Calculated properties

[hybrid DFT (HSE06)] trigonal Zn2Mg2S3Se (space group P3m1, #156): computed band-gap energy = 3.1 eV
[SevenNet-l3i5 (machine-learned potential)] PbCdSe2 (space group R3m): average volume per atom = 35 Å^3/atom
[DFT-PBEsol] ZnGeN2 (space group R3m), +1% uniaxial strain along [0001]: average volume per atom = 12 Å^3/atom; vs observed: unstrained ZnGeN2 (Pna21): volume = 11.40 Å³/atom (diffraction)
[DFT-PBE] tetragonal MoTiHf2N4 (space group P4mm, #99), 3 GPa: density of states within about 0.2 eV of the Fermi energy = 0.485 states/eV per atom
[DFT-PBE] tetragonal SnGe (space group I-4m2, #119): average volume per atom = 24 Å^3/atom
[DFT (LDA)] monoclinic PbGeO2 (space group Cm, #8), 0.5 GPa: average electron effective mass = 0.46 m_e
[DFT-PBEsol] WMo3N4 (space group C2/m), +2.4% biaxial strain in the (100) plane, other dimensions held: density of states within about 0.2 eV of the Fermi energy = 0.445 states/eV per atom, energy relative to the unstrained structure = 27.89 meV atom⁻¹, average in-plane stress (tensile positive) = 18.00 GPa
[r²SCANh] monoclinic TiHfO4 (space group P21/c, #14), -2% strain applied along the [100] axis: computed band-gap energy = 3.5 eV; vs observed: TiHfO4 (orthorhombic, Pbcn): optical gap = 3.42 eV (film, as deposited, indirect allowed transition, XPS Hf:Ti 0.48:0.52, optical absorption)
[MACE-MPA-0 (machine-learned potential)] cubic TaKO3 (space group Pm-3m, #221), under biaxial strain of +0.8% in the (001) plane: energy relative to the unstrained structure = 2.131 meV atom⁻¹, average in-plane stress (tensile positive) = 3.204 GPa
[DFT (r2SCAN)] rhombohedral Pb2TeS (space group R-3m, #166), under biaxial strain of -1.5% in the (0001) plane (remark: without LO-TO splitting): highest phonon wavenumber at q = 0 (without LO–TO splitting) = 170 cm⁻¹
[DFT-PBEsol] orthorhombic AuNi4Co2Fe (space group Pmm2, #25), under biaxial strain of -1% in the (100) plane: lattice parameter a = 3.622 Å, b-axis lattice constant = 3.564 Å, c = 6.957 Å, calculated density = 11.20 g/cm³, nearest-neighbor distance averaged over all atoms = 2.450 Å, minimum first-shell distance around Ni = 2.425 Å
[DFT (LDA)] monoclinic Ta2ScYO8 (space group C2, #5) (remark: doubtful): average electron effective mass = 1.45 m_e
[DFT-PBEsol] monoclinic GeSi9 (space group Cm, #8), 6 GPa: average volume per atom = 19 Å^3/atom
[PET-MAD-S 1.6 (machine-learned potential)] GePb3 (space group P-4m2): heat of formation = 0.2 eV atom⁻¹
[PET-OMAD-S (machine-learned potential)] orthorhombic Zn5S3SeTe (space group C222, #21): average volume per atom = 21 Å^3/atom
[DFT-PBE] cubic Ni6Nb6C (space group Fd-3m, #227): lattice parameter a = 11.23 Å
[DFT-PBE] orthorhombic PtCo2Fe3 (space group Imma, #74): lattice parameter a = 3.910 Å, b-axis lattice constant = 6.459 Å, c = 11.77 Å, calculated density = 10.74 g/cm³, nearest-neighbor distance averaged over all atoms = 2.471 Å, minimum first-shell distance around Co = 2.431 Å
[DFT (r2SCAN)] monoclinic ZrCaO3 (space group Cm, #8), under biaxial strain of -2.4% in the (010) plane (remark: doubtful): hole effective mass mh* harmonically averaged over directions = 3.668 m_e
[DFT (r2SCAN)] CaGe2 (space group P6/mmm): computed band-gap energy = 0.0 eV
[PET-OMat-S (machine-learned potential)] FeNi3AgAl3 (space group P4mm): lowest optical phonon frequency at Γ (imaginary shown as negative) = 95.17 cm⁻¹
[DFT-PBE] monoclinic Cd3STe2 (space group Cm, #8), under biaxial strain of -1.2% in the (001) plane (remark: doubtful: the gap is so narrow that the bands may be inverted): hole effective mass mh* harmonically averaged over directions = 0.127 m_e
[DFT-PBEsol] tetragonal Ni3Pt3CoPd (space group P-4m2, #115): net magnetization = 0.7 μ_B/atom
[PBEsol+U] cubic PbTiO3 (space group Pm-3m): E − E(R3m) = 6.47 meV atom⁻¹
[DFT-PBE] monoclinic Li2AsPS6 (space group Cm, #8) (remark: doubtful): hole effective mass mh* harmonically averaged over directions = 1.147 m_e